compound, space group, system, method, remark, result, lab value
Ag2In, P63/mmc, at 6 GPa, GGA-PBE, -, DOS near EF (about ±0.2 eV) 0.224 states/eV per atom, -
BaZrO3 (barium zirconate), I4/mcm, -, GLLB-SC, doubtful, directionally averaged hole effective mass (harmonic mean) 1.551 m_0, -
InSe (indium monoselenide), I4/mcm, -2% [001] uniaxial strain, rev-vdW-DF2, -, E_strain 2.225 meV atom⁻¹; tension-positive uniaxial stress -1.266 GPa, -
HfSn3O8, C222, -, GGA-PBEsol, -, calculated VBM–CBM gap 2.43 eV, -
HfSiC2, P3m1, -, GGA-PBE, doubtful, directionally averaged hole effective mass (harmonic mean) 0.850 m_0, -
BaSr2Ti3O9, P-3m1, biaxially strained by +2.25% in the (0001) plane, GGA-PBEsol, -, unit cell dimension a 5.673 Å; unit-cell edge length c 6.701 Å; mass per unit volume 5.336 g/cm3; mean NN distance 2.136 Å; shortest O–X distance (X in the first shell) 1.978 Å; longest O bond length in the first coordination shell 1.988 Å, -
KSrTiBiO6, F-43m, -, GGA-PBE, -, V/N 13.6 Å^3/atom, -
LiBiSe2, P4mm, -, DFT-LDA, doubtful: the gap is so narrow that the bands may be inverted, directionally averaged hole effective mass (harmonic mean) 0.256 m_0, -
InN (indium nitride), -, -, GGA-PBE, -, unit cell dimension a 3.583 Å; unit-cell edge length c 5.791 Å; mass per unit volume 6.646 g/cm3; mean NN distance 2.184 Å, "a = 3.533, c = 5.693 Å (hexagonal), density 6.78 g/cm³ (wurtzite)"
In3As2Sb, Cm, Cm order with 44% unlike pairs, r2SCAN meta-GGA, doubtful: it includes the strain energy of another functional's geometry, formation energy -0.32 eV/atom, -
Ag6ZnSn, Pmm2, biaxially strained by -1.2% in the (100) plane, PET-OMAD-S (machine-learned potential), -, E_strain 2.578 meV atom⁻¹; direction-averaged in-plane stress σip (positive for tension) -2.099 GPa, -
SnSiC2, P3m1, -, PET-OMAD-S (machine-learned potential), -, V/N 13.1 Å^3/atom, -
GeZr2O6, P-3m1, -, MACE-MPA-0 (machine-learned potential), -, elastic stiffness c44 160.2 GPa; Poisson's ratio νH in the Hill approximation 0.347; longitudinal wave velocity of the polycrystalline aggregate 7.253 km/s; aggregate shear-wave velocity VS 3.514 km/s; θD from elastic constants 532.9 K, -
LuYOsCu, F-43m, -, PET-MAD-S 1.6 (machine-learned potential), -, V/N 19.3 Å^3/atom, -
CoPd2Ni, Pmm2, -, r2SCAN+rVV10, -, calculated VBM–CBM gap 0.00 eV, -
AuTe2Cl, Cmcm, +0.5% [100] uniaxial strain, GGA-PBE, doubtful, DOS near EF (about ±0.2 eV) 0.105 states/eV per atom, -
ordered NiGe0.25Si0.75, Pm, -, PET-OMat-S (machine-learned potential), -, formation energy -0.42 eV/atom, -
HfNiSi, F-43m, -, r2SCAN meta-GGA, -, calculated VBM–CBM gap 0.82 eV, -
WC-type tungsten mononitride, -, +0.8% [1-100] uniaxial strain, SevenNet-0 (machine-learned potential), -, E_strain 0.621 meV atom⁻¹; tension-positive uniaxial stress 2.393 GPa, -
SnWSeTe3, P3m1, -, rev-vdW-DF2, -, V/N 27.2 Å^3/atom, -
HfSi5C6, P3m1, -, GFN1-xTB (tight binding), -, minimum optical phonon frequency ω_min at the Γ point (imaginary modes negative) 47.49 cm^-1, -
Rh (rhodium), P6_3/mmc, -, GGA-PBE, -, DOS near EF (about ±0.2 eV) 1.568 states/eV per atom; mean Fermi velocity ⟨vF⟩ 3.953 10⁵ m/s, -
SnSrTi2O6, P4mm, -, GGA-PBE, without LO-TO splitting, highest-frequency Γ mode without LO–TO splitting 837 cm^-1, -
GeSnO3, Amm2, -, GGA-PBE, -, V/N 13.9 Å^3/atom, -
CSiO4, P321, -, GGA-PBEsol, -, average electron effective mass 0.64 m_0, -
TiTaCo3Al3, Pmm2, under 4.5 GPa, GGA-PBEsol, -, calculated VBM–CBM gap 0.00 eV, -
GeS (germanium monosulfide), R3m, biaxially strained by +1.5% in the (0001) plane, DFT-LDA, -, lattice strain perpendicular to the (0001) planes -1.615 %, -
ZrNb5N6, R32, -, SCAN, -, DOS near EF (about ±0.4 eV) 0.272 states/eV per atom, -
W2MoSe6, -, sheet, HSE06@PBE, -, E_vac − E_CBM 3.16 eV, -
Y2Co12As7, P-6, -, GGA-PBE, -, V/N 13.4 Å^3/atom, -
FeRu, Pm-3m, biaxially strained by +2% in the (001) plane, RPBE, -, DOS near EF (about ±0.4 eV) 0.951 states/eV per atom; maximum spin magnetic moment on a single atom 2.586 μB, -
Y3Pd4, R-3, -, r2SCAN meta-GGA, -, formation energy -0.95 eV/atom, "formation enthalpy -649.6 kJ/mol (powder, direct synthesis calorimetry at 1473 K)"